First-principles data

NbWO$_{4}$(010) surface (No. 65), 7.0 Å thin film; LDA; calculated band gap E$_{g}$ 0.00 eV
GaAl$_{2}$As$_{3}$, (010) film, ~12 Å slab cut parallel to the {110} planes of the cubic parent structure; HSE06@PBE; calculated band gap E$_{g}$ 1.70 eV
Si$_{2}$CGe(11-20) surface (No. 156), 3.5 Å thin film; optB86b-vdW; calculated band gap E$_{g}$ 0.15 eV
α-SnSe (Pnma), sheet, 1 layer; HSE06@PBE (remark: doubtful: the k-points may have missed a band edge, or a crossing of bands); calculated band gap E$_{g}$ 1.46 eV [experiment: SnSe (alpha phase monolayer, staggered black-phosphorus type, Pnma): band gap = 2.12 eV (monolayer, film, 4.2 K, scanning tunneling spectroscopy)]